DFT results

Task: estimate the r²SCAN result for a lead substitutional on tin (Pb(Sn)) (site 3 of 4) in Sn4Ge11Si [P3m1] (1/12 substitution).
Answer: unit-cell parameter a 4.157 angstrom, c 27.50 angstrom, average distance from the dopant site to its 4 nearest neighbors 2.669 angstrom and change in cell volume per atom 0.453 %

Task: estimate the GGA-PBEsol result for K5CuSb2 [R-3m].
Answer: unit-cell parameter a 5.890 angstrom, c 27.85 angstrom, crystal density 2.992 g/cm3, ⟨d_NN⟩ 3.135 angstrom and min. internuclear distance 2.469 angstrom

Q: What does r²SCAN give for a gallium substitutional on silicon (Ga(Si)) (site 4 of 5) in W4GeSi7 [P4mm] (1/28 substitution)?
A: The unit-cell parameter a is 4.562 angstrom, the c is 7.879 angstrom, the average distance from the dopant site to its 10 nearest neighbors is 2.665 angstrom and the change in cell volume per atom is 0.321 %.

Task: estimate the r²SCAN result for a lithium substitutional on bismuth (Li(Bi)) (site 1 of 2) in rhombohedral BiBaO3 (1/6 substitution).
Answer: unit-cell parameter a 6.050 angstrom, c 14.87 angstrom, average distance from the dopant site to its 6 nearest neighbors 2.211 angstrom and change in cell volume per atom -5.245 %

Q: What does GGA-PBEsol give for RhFe5 [P-3m1]?
A: The unit-cell parameter a is 4.049 angstrom and the c is 4.974 angstrom.

Q: What does r²SCAN give for a tin substitutional on gallium (Sn(Ga)) in MAX-phase GaTi2N (1/8 substitution)?
A: The unit-cell parameter a is 3.001 angstrom, the c is 13.38 angstrom, the average distance from the dopant site to its 12 nearest neighbors is 2.916 angstrom and the change in cell volume per atom is 1.235 %.

Task: estimate the GGA-PBEsol result for a cobalt substitutional on iron (Co(Fe)) in L21 Fe2MnSi (1/16 substitution).
Answer: unit-cell parameter a 5.522 angstrom, average distance from the dopant site to its 8 nearest neighbors 2.388 angstrom and change in cell volume per atom 0.108 %

Task: estimate the r²SCAN result for an arsenic substitutional on nitrogen (As(N)) (site 3 of 6) in In3Sc2YN6 [Pmm2] (1/12 substitution).
Answer: unit-cell parameter a 3.378 angstrom, cell length b 4.758 angstrom, c 10.07 angstrom, average distance from the dopant site to its 6 nearest neighbors 2.593 angstrom and change in cell volume per atom 7.306 %

Q: What does GGA-PBEsol give for a tin substitutional on antimony (Sn(Sb)) in FeY6Sb2 [P-62m] (with 16.7% tin)?
A: The unit-cell parameter a is 8.107 angstrom, the c is 4.106 angstrom, the average distance from the dopant site to its 9 nearest neighbors is 3.200 angstrom and the change in cell volume per atom is 0.306 %.

Q: What does r²SCAN give for S substituting for P (7-fold site) in Na6WP4 [P63mc] (1 in 16)?
A: The unit-cell parameter a is 9.120 angstrom, the c is 7.122 angstrom, the ⟨d_NN⟩ at the dopant site is 2.374 angstrom and the change in cell volume per atom is -0.185 %.

Q: What does GGA-PBEsol give for Sc substituting for Zr in Zr2MoB6 [P6/mmm] (1 in 12)?
A: The unit-cell parameter a is 5.366 angstrom, the c is 3.437 angstrom, the average distance from the dopant site to its 12 nearest neighbors is 2.475 angstrom and the change in cell volume per atom is -0.332 %.

Task: estimate the r²SCAN result for a niobium substitutional on tellurium (Nb(Te)) (site 1 of 2) in AgYTe2O8 [I-4] (1/8 substitution).
Answer: unit-cell parameter a 5.227 angstrom, average distance from the dopant site to its 4 nearest neighbors 1.888 angstrom and change in cell volume per atom -1.771 %

Task: estimate the r²SCAN result for Ta substituting for Ag in φ-AgIn2 [I4/mcm] (1 in 8).
Answer: unit-cell parameter a 6.908 angstrom, c 5.649 angstrom, average distance from the dopant site to its 10 nearest neighbors 2.929 angstrom and change in cell volume per atom 0.295 %

As measured, CoC4N6 (Pnnm) has a = 5.975, b = 7.043, c = 7.404 Å (123 K, diffraction, on the paper's own axes).
Task: estimate the r²SCAN result for CoC4N6 [Pnnm].
Answer: unit-cell parameter a 6.739 angstrom, cell length b 6.749 angstrom and c 7.082 angstrom

Task: estimate the GGA-PBEsol result for a lanthanum substitutional on titanium (La(Ti)) in B2 RuTi [Pm-3m] (1/16 substitution).
Answer: unit-cell parameter a 3.076 angstrom, average distance from the dopant site to its 8 nearest neighbors 2.767 angstrom and change in cell volume per atom 2.899 %

Q: What does r²SCAN give for an indium substitutional on germanium (In(Ge)) (site 1 of 2) in Pd2Ge [P31m] (1/9 substitution)?
A: The unit-cell parameter a is 6.771 angstrom, the c is 3.472 angstrom, the average distance from the dopant site to its 9 nearest neighbors is 2.657 angstrom and the change in cell volume per atom is 1.882 %.

Task: estimate the r²SCAN result for Zr substituting for Ta (next to 3 Mo and 11 Ta) in Ta6Mo [R-3m] (1 in 24).
Answer: unit-cell parameter a 4.664 angstrom, c 19.84 angstrom, average distance from the dopant site to its 14 nearest neighbors 3.065 angstrom and change in cell volume per atom 0.770 %

Task: estimate the r2SCAN+D3(BJ) result for ReMo4S9Te [Cm].
Answer: unit-cell parameter a 18.00 angstrom, cell length b 3.231 angstrom, c 9.732 angstrom, crystal density 5.807 g/cm3, ⟨d_NN⟩ 2.411 angstrom and interaxial angle β in the conventional cell 94.95 degrees

Task: estimate the r²SCAN result for a tin substitutional on zinc (Sn(Zn)) in stannite ZnCu2SiTe4 (1/4 substitution).
Answer: unit-cell parameter a 6.078 angstrom, c 11.87 angstrom, average distance from the dopant site to its 4 nearest neighbors 2.989 angstrom and change in cell volume per atom 3.123 %

Q: What does r²SCAN give for PdLuLiGe [F-43m]?
A: The unit-cell parameter a is 6.398 angstrom.

Task: estimate the GGA-PBEsol result for a lanthanum substitutional on barium (La(Ba)) in EuBa2SbO6 [Fm-3m] (1/8 substitution).
Answer: unit-cell parameter a 8.480 angstrom, average distance from the dopant site to its 12 nearest neighbors 2.880 angstrom and change in cell volume per atom 0.108 %

Q: What does GGA-PBEsol give for FeIrGa [P-62m]?
A: The unit-cell parameter a is 7.114 angstrom, the c is 2.779 angstrom, the crystal density is 13.00 g/cm3, the ⟨d_NN⟩ is 2.556 angstrom and the min. internuclear distance is 2.509 angstrom.

Q: What does r²SCAN give for Al2Au3 [Pnma]?
A: The unit-cell parameter a is 12.12 angstrom, the cell length b is 3.625 angstrom, the c is 8.041 angstrom, the crystal density is 12.13 g/cm3, the ⟨d_NN⟩ is 2.590 angstrom and the min. internuclear distance is 2.579 angstrom.

Q: What does GGA-PBEsol give for InCu [P4/mmm]?
A: The unit-cell parameter a is 3.012 angstrom, the c is 3.686 angstrom, the crystal density is 8.859 g/cm3, the ⟨d_NN⟩ is 2.816 angstrom and the average distance from Cu to its 12 nearest neighbors is 2.881 angstrom.